calcium scandate (Fd-3m)
functional: PBEsol
E_f: -3.5 eV per atom

BaW₂O₇ (P-3)
functional: r²SCAN+rVV10
net spin moment: 0.0 μ_B/atom

K2Sn2O3 (Pnma), (100) surface
functional: r2SCAN
IP: 4.1 eV

Mg₃₂InBi₂₆ (P-31m)
functional: r²SCAN+rVV10
volumetric mass density: 6.22 g/cm^3
decomposition energy (negative if stable): 36 meV/atom
E_coh: 2.40 eV per atom
DOS(EF): 0.08 per eV per atom

Sr₅Pt₂CuAgSb₄Cl₂ (P3m1)
functional: r²SCAN+rVV10
volumetric mass density: 6.15 g/cm^3
decomposition energy (negative if stable): 187 meV/atom
E_coh: 4.04 eV per atom
DOS(EF): 0.34 per eV per atom

BeNiP₂O₇ (C2)
functional: r²SCAN+U
largest local moment: 1.71 μB
volume magnetization μ0M: 0.00 T
energy gain of the FM state over the most stable alternative spin configuration: -1 meV per magnetic atom

Mg₃Cu₂ (P4₂/mnm), (212)-oriented surface
functional: r2SCAN
surface energy: 1.1 J m-2

TaNi₄Be (P4/nmm)
functional: r2SCAN
volumetric mass density: 10.77 g/cm^3
decomposition energy (negative if stable): 6 meV/atom
E_coh: 5.44 eV per atom
DOS(EF): 0.31 per eV per atom

BaSnN₂ (P4/nmm)
functional: r2SCAN
E_f: -0.4 eV per atom

ScZr₆Sn₂N₆ (R-3m)
functional: r2SCAN
shear modulus G: 101 GPa
Young's modulus E: 254 GPa

LaTiGe (P4/nmm)
functional: r2SCAN
E_f: -0.7 eV per atom

Cd₅ZnO₆ (C2/m)
functional: r2SCAN
E_f: -1.3 eV per atom

Pd₃As₂P₄ (Pbca), (100)-oriented surface
functional: r2SCAN
ΔE_ads of undissociated H₂S at the r²SCAN level: -0.35 eV

HfV₄O₆ (Pnma)
functional: r²SCAN+U
mean atomic volume: 11 Å³/atom

AgMn16O48Cl15 (Pm)
functional: HSE06+D3
net spin moment: 0.0 μ_B/atom

Tl₂Ag₅O₆ (P-31m)
functional: r2SCAN
mean atomic volume: 15 Å³/atom

Hg4Zr9N6 (R-3m)
functional: r2SCAN
net spin moment: 0.0 μ_B/atom

Bi₃Al₅O₁₂ (Ia-3d)
functional: HSE06
calculated electronic band gap: 4.4 eV

TiHg₂ (I4/mmm), (107)-oriented surface
functional: r2SCAN
surface energy: 0.9 J m-2

MnAl₂B (Pmmm)
functional: r2SCAN
shear modulus G: 79 GPa
Young's modulus E: 189 GPa

Na12(CN2)5 (C2/m)
functional: r²SCAN+rVV10
mean atomic volume: 14 Å³/atom

Ir3CdSn4 (Pmn21)
functional: LDA
bulk modulus B: 135 GPa

Cu3Cd2Zn2Al3Te8Se2 (C2)
functional: r2SCAN
E_f: -0.5 eV per atom

Ba₇Fe₈PdAs₁₆O₄₄ (Pm)
functional: r²SCAN+U
mean atomic volume: 16 Å³/atom

YAgTe₂ (P3m1)
functional: HSE06
calculated minimum direct band gap: 2.41 eV

SrCo₇F₁₆ (Fm-3m)
functional: r²SCAN+U
bulk modulus B: 127 GPa

Mg3SeS2 (Immm)
functional: r²SCAN+rVV10
mean atomic volume: 18 Å³/atom

Ni₂RuRe₃O₁₁F (Amm2)
functional: PBE0
largest local moment: 1.68 μB
volume magnetization μ0M: 0.12 T

Cs₂NaGdHF₅ (P3m1)
functional: an estimate of Ce³⁺'s light (r²SCAN+U ΔSCF and a learned potential's force constants, scaled to measurement)
estimated Ce³⁺ 5d→4f emission energy: 2.63 eV

BaAl₂As₂ (P2₁/c)
functional: r²SCAN+rVV10
net spin moment: 0.0 μ_B/atom

MgMn₄N₅ (R-3m)
functional: r2SCAN
bulk modulus B: 204 GPa

PtInSn (F-43m)
functional: r2SCAN
bulk modulus B: 108 GPa